Computed values

With rVV10, we obtain for MnCo2Ge (Fm-3m) a density of states within about 0.4 eV of the Fermi level of 0.387 states/eV per atom, a spin polarisation near the Fermi level of 66.99 % and a largest spin moment on one atom of 2.948 μB. Experiment gives it an ordered moment of 3.25 μB (for Mn, XMCD).
Calculations on Li at the Zn position in rhombohedral VZn3Ga3 (R-3m) (1 of 12 replaced) with r2SCAN yield a density of states within about 0.4 eV of the Fermi level of 0.256 states/eV per atom.
Calculations on a neutral Ba vacancy in Ba2ZnAl7 (P-4m2) (40-atom cell) with PBEsol yield a density of states within about 0.4 eV of the Fermi level of 0.349 states/eV per atom.
Calculations on a neutral B vacancy (10-fold site) in Co4B3 (C2/c) (42-atom cell) with r2SCAN yield a density of states within about 0.4 eV of the Fermi level of 0.650 states/eV per atom, a spin polarisation near the Fermi level of -45.76 %, a net spin moment of the cell of 24.17 μB and a largest spin moment on one atom of 1.322 μB.
With r2SCAN+D3(BJ)+SOC, we obtain for Na at the Pd position in beta-PdCu (1 of 16 replaced) (remark: doubtful: the average over energy may be far from the value at the Fermi level itself, and can even change the other way) a density of states within about 0.4 eV of the Fermi level of 0.646 states/eV per atom.
With rev-vdW-DF2, we obtain for SrNiSn3 (I4mm) a density of states within about 0.4 eV of the Fermi level of 0.361 states/eV per atom.
With HSEsol, we obtain for monoclinic La4GeSb (P21/m) a density of states within about 0.4 eV of the Fermi level of 0.879 states/eV per atom.
Calculations on B at the N position (next to 2 Ti and 4 V) in monoclinic Zr2Ti3V3N4 (Pm) (1 of 8 replaced) with LDA yield a density of states within about 0.4 eV of the Fermi level of 0.648 states/eV per atom.
Calculations on Zn at the Ge position in cubic V6GeSb (Pm-3) (1 of 4 replaced) with LDA yield a density of states within about 0.4 eV of the Fermi level of 1.276 states/eV per atom.
With PBEsol, we obtain for monoclinic Fe6IrSn (C2/m) a density of states within about 0.4 eV of the Fermi level of 0.843 states/eV per atom, a spin polarisation near the Fermi level of -23.66 % and a largest spin moment on one atom of 2.555 μB.
Calculations on Sc5ZrP6 (C2/m) with PBEsol yield a density of states within about 0.4 eV of the Fermi level of 0.198 states/eV per atom, a shear modulus (Hill average) of 72.81 GPa, a Young's modulus (Hill average) of 179.3 GPa, a Poisson's ratio (Hill average) of 0.232, a longitudinal speed of sound in a polycrystal of 7.351 km/s and a transverse speed of sound in a polycrystal of 4.345 km/s.
With HSE06, we obtain for TaMn2Fe2Cd (C2) a density of states within about 0.4 eV of the Fermi level of 0.455 states/eV per atom, a spin polarisation near the Fermi level of -19.15 % and a largest spin moment on one atom of 3.322 μB.
With r2SCAN, we obtain for Mo substituting for Au in Nb3Au (Pm-3n) (1 in 8) a density of states within about 0.4 eV of the Fermi level of 1.040 states/eV per atom.
With HISS, we obtain for neutral antisite Zn on the Ag sublattice in rhombohedral Au4AgZn2Al (R-3m) (32-atom simulation cell) a density of states within about 0.4 eV of the Fermi level of 0.211 states/eV per atom.
With PBEsol, we obtain for In substituting for Al in C11b Cr2Al (I4/mmm) (1 in 9) (remark: doubtful: the average over energy may be far from the value at the Fermi level itself, and can even change the other way) a density of states within about 0.4 eV of the Fermi level of 0.783 states/eV per atom.
With r2SCAN, we obtain for Br substituting for Te in Pd5Ag2Te (I4mm) (1 in 4) a density of states within about 0.4 eV of the Fermi level of 0.458 states/eV per atom.
Calculations on W at the Nb position in tetragonal NbRu3Si2 (P4/mmm) (1 of 4 replaced) with r2SCAN+D3(BJ) yield a density of states within about 0.4 eV of the Fermi level of 0.476 states/eV per atom.
Calculations on a neutral Ga vacancy (8-fold site) in orthorhombic SrCo2Ga5 (Immm) (32-atom simulation cell) with PBEsol yield a density of states within about 0.4 eV of the Fermi level of 0.648 states/eV per atom.
With HSE06, we obtain for a neutral Y vacancy in tetragonal Y2Sn3Sb (I41/amd) (24-atom simulation cell) a density of states within about 0.4 eV of the Fermi level of 0.398 states/eV per atom.
With HSE06+D3(BJ), we obtain for a neutral S vacancy (site 2 of 4) in trigonal Hf3NbS8 (P-3m1) (36-atom simulation cell) a density of states within about 0.4 eV of the Fermi level of 0.146 states/eV per atom.
With PBEsol, we obtain for a neutral H interstitial in orthorhombic WRuIr2O8 (Cmm2) (24-atom simulation cell) a density of states within about 0.4 eV of the Fermi level of 0.457 states/eV per atom.
With r2SCAN-L, we obtain for hexagonal NiNbP2 (P63/mmc) a density of states within about 0.4 eV of the Fermi level of 0.418 states/eV per atom.
With r2SCAN, we obtain for Ti at the Ca position in tetragonal CaZnPtGe2 (I-4m2) (1 of 5 replaced) a density of states within about 0.4 eV of the Fermi level of 0.291 states/eV per atom.
Calculations on Zn at the Ga position in tetragonal YPt6Ga (P4/mmm) (1 of 4 replaced) with r2SCAN+SOC yield a density of states within about 0.4 eV of the Fermi level of 0.609 states/eV per atom.